| crystal | space group | system | theory | result | lab value |
|---|---|---|---|---|---|
| 3C-silicon carbide | - | ε<sub>biax</sub> = +1% in the (111) plane | GW (G₀W₀@PBE) | theoretical minimum vertical band gap 5.461 eV | unstrained SiC (cubic, F-43m): smallest direct gap = 6.0 eV (300 K) |
| IrCu<sub>2</sub>Al<sub>3</sub> | No. 65 | - | r²SCAN+rVV10 | theoretical bandgap energy 0.00 eV | - |
| Sn2S3Se | P21/m | -1.5% biaxial strain in the (001) plane | PBE+D3(BJ) | a-axis length 6.325 Å; b-axis length 3.657 Å; c lattice constant 11.89 Å; mass density 4.984 g/cc; mean nearest-neighbour distance 2.592 Å; shortest Se nearest-neighbour distance 2.685 Å | - |
| Ga<sub>3</sub>PAs<sub>2</sub> | No. 156 | - | GW (G₀W₀@PBE) | theoretical bandgap energy 0.95 eV | - |
| yttrium scandate | No. 148 | - | DFT-PBEsol | elastic stiffness constant C<sub>33</sub> 215.9 GPa; elastic stiffness constant C<sub>44</sub> 72.28 GPa; Poisson's ratio (Hill) 0.312; v<sub>L</sub> (polycrystal) 7.387 km s⁻¹; transverse elastic wave velocity in the polycrystal 3.859 km s⁻¹; Θ<sub>D</sub> (elastic) 549.2 K | - |
| aluminium phosphide | No. 194 | - | DFT-PBEsol | mean density of states in a window of roughly ±0.2 eV centred on E<sub>F</sub> 0.163 states/eV per atom; average Fermi velocity 4.268 10⁵ m/s; E − E<sub>ZB</sub> 260.1 meV atom⁻¹ | - |
| In<sub>2</sub>HfWO<sub>7</sub> | No. 8 | - | PET-OMat-S (machine-learned potential) | lowest zone-center optical phonon frequency (negative if imaginary) 61.39 cm^-1 | - |
| praseodymium | No. 225 | - | DFT-PBEsol | average volume per atom 22.7 Å3/atom | Pr (P63/mmc): volume = 34.51 Å³/atom (diffraction) |